DFT results

[GGA-PBE] zinc-blende CdTe (110) surface (F4̄3m, cubic), 14.0 Å thick layer: ionisation energy = 5.28 eV; vs measured: ionisation energy = 5.8 eV ((110) face)
[GGA-PBEsol] wurtzite Si₀.₅Ge₀.₅ (101̄0) surface (P6₃mc, hexagonal), 16.9 Å thick hydrogen-passivated film: ionisation energy = 4.26 eV
[HSE06@PBE] thallium yttrium sulfide (TlYS₂) (R3̄m, rhombohedral), (112̄0) facet, 4.0 Å thick layer: ionisation energy = 6.03 eV
[HSE06@PBE] AgNO₂ (Imm2, orthorhombic), atomically thin sheet, 1L: ionisation energy = 7.43 eV
[GGA-PBEsol] strontium calcium zinc phosphide (SrCaZn₄P₄) (C2/m, monoclinic), (010) facet, 6.0 Å thick layer: ionisation energy = 4.09 eV
[GGA-PBE] beryllium zinc oxide (BeZnO₂) (I4̄2d, tetragonal), (110) facet, 9.1 Å thick layer: ionisation energy = 6.32 eV
[GGA-PBEsol] mercury telluride (HgTe), (110)-oriented slab, approx. thickness 12 Å, S instead of the outermost Te: ionisation energy = 5.19 eV
[GGA-PBE] Al₃B₂P₂As₃ (112̄0) surface (R3m, rhombohedral), 3.7 Å thick layer: ionisation energy = 5.53 eV
[GGA-PBEsol] MoSSe, atomically thin sheet: ionisation energy = 5.60 eV
[GGA-PBEsol] KBiS2 (P4/mmm), (110) surface, 17.8 Å film: ionisation energy = 4.31 eV
[GGA-PBE] CdHgSSe (112̄0) surface (R3m, rhombohedral), 6.4 Å thick layer: ionisation energy = 5.54 eV
[HSE] LiO₄Br, S substitutional on Br in a sheet, 1/4 substitution: ionisation energy = 9.39 eV